DFT results

formula; space group; measured; functional; result
GdIr2; Fd-3m; a = 7.55 Å (diffraction); PBE; lattice constant a 7.610 Å
Cu; -; shear modulus 46 GPa (298 K, annealed), Young's modulus 123 GPa (fcc), Poisson's ratio 0.34 (isotropic), C11 169.1 GPa (295 K, reviewed average of published adiabatic measurements), C12 121 GPa (single crystal, 300 K); vdW-DF-cx; "isotropic shear modulus 57.0 GPa; isotropic Young's modulus 153 GPa; isotropic Poisson's ratio 0.341; elastic constant C11 199 GPa; elastic constant C12 140 GPa; elastic constant C13 140 GPa"